DFT results

At the r2SCAN0 level, In1 Nb1 O4 (No. 13) shows a shear modulus of a randomly oriented polycrystal of 75.2 GPa, an isotropic modulus of elasticity E of 200 GPa, an isotropic Poisson's ratio of 0.332, a stiffness matrix element C11 of 296 GPa, a stiffness matrix element C12 of 164 GPa and a stiffness matrix element C13 of 169 GPa.
At the PBEsol level, FeGe2 (I4/mcm) shows an E_form of -0.15 eV atom⁻¹.
At the r2SCAN+rVV10 level, titanite (CaTiSiO5) (No. 15) shows a cell length a of 6.539 Å, a b lattice parameter of 8.684 Å, a c-axis lattice parameter of 7.007 Å and a β of 113.64 deg.
At the BLYP level, chalcopyrite-type ZnGeP2 (remark: without LO-TO splitting) shows a highest Γ-point phonon frequency of 347 cm⁻¹. Experimentally, it has a highest zone-centre phonon of 399 cm⁻¹ (optical phonon spectroscopy).
According to RPBE, ZnWO4 (P2/c) (remark: it relaxed far from the starting structure; the highest of several in any direction) has an ωLO(q → 0) of 878 cm⁻¹.
According to PBEsol, As2 Fe2 Sr1 (No. 139) has a computed band gap Eg of 0.00 eV.
At the BEEF-vdW level, delta′-LiAl3 (Pm-3m) shows a cell length a of 4.009 Å. In experiments on LiAl3 (Pm-3m), a = 4.01 Å (δ' (L1_2), precipitate in Al-Li alloys).
At the PBEsol level, inverse spinel CoGa2O4 (No. 74) shows a V/N of 10.2 A^3/atom.
According to BLYP, monoclinic Sr2CaWO6 has a cell length a of 5.849 Å, a b lattice parameter of 5.994 Å, a c-axis lattice parameter of 10.192 Å and a β of 125.14 deg. Measurements on it find a = 5.77, b = 5.854 Å (powder X-ray diffraction, on the paper's own axes).
At the r2SCAN+D3 level, Cl1 In1 S4 Sb2 (No. 12) shows a cell length a of 19.905 Å, a b lattice parameter of 3.847 Å, a c-axis lattice parameter of 11.531 Å and a β of 118.26 deg. Experimentally, Cl1 In1 S4 Sb2 (C2/m) has a = 19.877, b = 3.852, c = 11.484 Å (293 K, X-ray diffraction, on the paper's own axes).
At the optB88-vdW level, Co2MnSn (Fm-3m) shows an E_form of -0.07 eV atom⁻¹. In the lab, Co2MnSn (Fm-3m) shows a formation enthalpy of -0.162 eV per atom (give or take 0.029, at 298 K, by direct synthesis calorimetry).
According to AM05, tetragonal rutile SnO2 has a shear modulus of a randomly oriented polycrystal of 89.3 GPa, an isotropic modulus of elasticity E of 231 GPa, an isotropic Poisson's ratio of 0.294, a stiffness matrix element C11 of 227 GPa, a stiffness matrix element C12 of 154 GPa and a stiffness matrix element C13 of 140 GPa. As measured, SnO2 (P42/mnm) has a shear modulus of 98 GPa (polycrystal, 293 K), a Young's modulus of 233 GPa, a Poisson's ratio of 0.291 (polycrystal, 293 K), a C11 of 261.7 GPa (cassiterite (rutile structure), 298 K), a C12 of 177.2 GPa (single crystal) and a C13 of 155.5 GPa (single crystal).
At the revPBE level, ferroelectric LiTaO3 shows a cell length a of 5.239 Å and a c-axis lattice parameter of 14.010 Å. In the lab, it shows a = 5.154, c = 13.784 Å (rhombohedral R3c).
At the r2SCAN+D4 level, Pt3 Tm1 (No. 221) shows an E_form of -1.17 eV atom⁻¹. In experiments on Pt3 Tm1 (Pm-3m), the formation enthalpy is -364 kJ/mol (give or take 0.022, by direct synthesis calorimetry).
At the HSE06 level, Fe1 O3 Tb1 (No. 62) shows a V/N of 11.3 A^3/atom. In the lab, it shows a volume of 11.39 Å³/atom (diffraction).
According to r2SCAN+rVV10, wakefieldite-(Nd) (NdVO4) (remark: the highest of several in any direction) has an ωLO(q → 0) of 961 cm⁻¹.
At the HSEsol level, zinc-blende ZnTe shows a V/N of 28.0 A^3/atom. In the lab, it shows a volume of 28.22 Å³/atom (diffraction).
At the PBE0 level, F2 S3 Sn1 Sr2 (No. 62) shows a V/N of 21.1 A^3/atom. In the lab, it shows a volume of 20.79 Å³/atom (diffraction).
At the B3LYP level, I6 Pb5 S2 (No. 12) (remark: it relaxed far from the starting structure) shows an E_form of -0.74 eV atom⁻¹.
According to r2SCAN+rVV10, Ni3Sn-type LaAl3 (P63/mmc) has an E_form of -0.48 eV atom⁻¹. As measured, it has a formation enthalpy of -176 kJ/mol (powder, direct calorimetry).
According to PBE+D3, TiOBr (Pmmn) has a cell length a of 3.350 Å, a b lattice parameter of 4.021 Å and a c-axis lattice parameter of 7.889 Å. In experiments on it, a = 3.487, b = 3.787, c = 8.529 Å (diffraction, on the paper's own axes).
According to B3LYP, Ba2TiGe2O8 (Cmm2) has a V/N of 16.4 A^3/atom. When Ba2TiGe2O8 (Cmm2) is measured, the volume is 15.61 Å³/atom (diffraction).
According to r2SCAN0, NaClO3 (P213) has an E_form of -0.69 eV atom⁻¹. Experiment gives NaClO3 (P213) a formation enthalpy of -365.8 kJ/mol (298 K).
According to evGW0, tetragonal BiOI (P4/nmm) (on the r2SCAN+rVV10 structure) has a computed band gap Eg of 2.91 eV. In the lab, it shows a band gap of 1.79 eV (matlockite (PbFCl) type).